Formula & Space group & Case & Functional & Remark & Result & measured \\
\hline
KNb3O8 & Cmcm & - & PBE & - & cell parameter a 3.815 angstrom; b 21.685 angstrom; c-axis length 9.076 angstrom & a = 3.799, b = 21.16, c = 8.903 Å (diffraction, on the paper's own axes) \\
Nb2CAs MAX phase & - & - & B3LYP & without LO-TO splitting & highest optical phonon frequency at Γ 585 cm^-1 & - \\
orthorhombic copper zinc silicon sulfide & - & single point on the r2SCAN geometry & PBE0 & - & theoretical energy gap 3.37 eV & band gap 3.04 eV (orthorhombic, wurtzite-derived) \\
alpha-GeSe & Pnma & - & r2SCAN+D3 & D3 may have made this false; of the electrons alone, at long wavelengths & refraction index 3.49; optical birefringence 0.190 & refractive index 4.25 (at 589 nm) \\
β-germanium disulfide & - & - & revPBE+D3 & - & cell parameter a 6.647 angstrom; b 16.001 angstrom; c-axis length 10.959 angstrom; β 90.99 ° & a = 6.695, b = 16.037, c = 11.423 Å (monoclinic layered, single crystal, 300 K, single-crystal X-ray diffraction, on the paper's own axes) \\
cubic perovskite cesium lead chloride & - & geometry optimized at the r²SCAN+rVV10 level & G0W0 from r2SCAN & - & theoretical minimum direct band gap 3.79 eV & - \\
TmAu2 & No. 139 & - & HSEsol & - & formation energy -0.94 eV atom⁻¹ & - \\
CsCl-type LaAg & Pm-3m & - & PBEsol & - & C33 68.0 GPa; C44 23.9 GPa; C66 23.9 GPa & C44 20.9 GPa (270 K, elastic constant measurement) \\
beryllium (Be) & No. 194 & - & LAK & without LO-TO splitting & highest optical phonon frequency at Γ 723 cm^-1 & - \\
rock-salt barium selenide & - & - & RPBE & without LO-TO splitting & highest optical phonon frequency at Γ 91 cm^-1 & highest zone-centre phonon 100 cm⁻¹ (infrared reflection TO mode) \\
B-type samarium oxide & - & - & LDA & - & cell parameter a 13.915 angstrom; b 3.577 angstrom; c-axis length 8.717 angstrom; β 99.53 ° & a = 14.16, b = 3.621, c = 8.84 Å (powder X-ray diffraction, on the paper's own axes) \\
1T-zirconium disulfide & - & - & r²SCAN & - & cell parameter a 3.691 angstrom; c-axis length 6.098 angstrom & a = 3.661 Å (CdI2 type) \\
MgCu2-type cerium dialuminide & - & - & optB88-vdW & - & C33 143 GPa; C44 38.2 GPa; C66 38.2 GPa & - \\
spinel trinickel tetrasulfide & - & - & PBE+D3 & D3 may have made this false & formation energy -0.47 eV atom⁻¹ & formation enthalpy -301.2 kJ/mol (298 K) \\
rock-salt EuS & Fm-3m & - & PBEsol & the same as without the splitting, since it is a metal in PBEsol & highest phonon frequency as q → 0 including the nonanalytic term 221 cm^-1 & zone-centre LO phonon 266.5 cm⁻¹ (cubic, IR measurement) \\
MgIn2S4 & Imma & - & vdW-DF-cx & - & B0 71 GPa & - \\
beta-selenium tetrachloride & - & - & r2SCAN+D4 & - & theoretical minimum direct band gap 3.19 eV & - \\
Rb2CuCl4 & Cmce & - & r2SCAN0 & - & net magnetic moment μ 0.14 μ_B/atom & - \\
manganese phosphorus triselenide (MnPSe3) & No. 148 & - & rVV10 & - & formation energy -0.20 eV atom⁻¹ & - \\
gamma-silver tungstate & No. 227 & single point on the r2SCAN geometry & HSE06 with spin-orbit coupling & - & theoretical minimum direct band gap 3.22 eV & band gap 3.21 eV (powder, diffuse reflectance) \\
rhodium germanide (RhGe) & No. 62 & - & revPBE & - & cell parameter a 5.734 angstrom; b 3.364 angstrom; c-axis length 6.510 angstrom & a = 5.704, b = 3.215, c = 6.504 Å (orthorhombic MnP-type, Pnma setting, single crystal X-ray diffraction, on the paper's own axes) \\
MgNi3C & Pm-3m & - & r²SCAN & - & average volume per atom 10.8 A^3/atom & - \\
orthorhombic α-copper(I) thiocyanate & - & - & RPBE & - & formation energy 0.21 eV atom⁻¹ & - \\
orthorhombic zinc germanium nitride & - & - & r2SCAN+rVV10 & - & cell parameter a 5.433 angstrom; b 6.410 angstrom; c-axis length 5.176 angstrom & a = 5.467, b = 6.446, c = 5.191 Å (powder XRD, on the paper's own axes) \\
MAX-phase Ti2GeC & - & - & r2SCAN0 & - & C33 334 GPa; C44 141 GPa; C66 117 GPa & - \\
tantalum nickel sulfide (Ta2NiS5) & No. 63 & - & HSE06, corrected for spin-orbit coupling & - & theoretical energy gap 0.56 eV & band gap 0.3 eV (single crystal, 15 K, electronic Raman scattering) \\
defect stannite HgIn2Te4 & - & geometry optimized at the r²SCAN+rVV10 level & r2SCAN+rVV10 with independent particles and r2SCAN+rVV10's gap & - & ε_inf 10.5 & electronic permittivity 8.53 (defect stannite, single crystal, along c, 300 K, infrared reflectivity) \\
AgAuTe4 & No. 13 & - & r2SCAN+rVV10 & - & cohesive energy per atom 2.91 eV atom⁻¹ & - \\
anti-CdCl2-type diyttrium carbide & - & - & RPBE & - & average volume per atom 23.7 A^3/atom & volume 22.71 Å³/atom (diffraction) \\
wurtz-kesterite Li2ZnSnSe4 & - & - & revPBE+D3 & - & average volume per atom 23.6 A^3/atom & volume 24.45 Å³/atom (296 K, diffraction) \\
CdSc2S4 & No. 227 & - & r2SCAN+D3 & - & theoretical minimum direct band gap 1.34 eV & band gap 2.3 eV (spinel) \\
KCN & Pmmn & - & optB88-vdW & - & average volume per atom 22.0 A^3/atom & - \\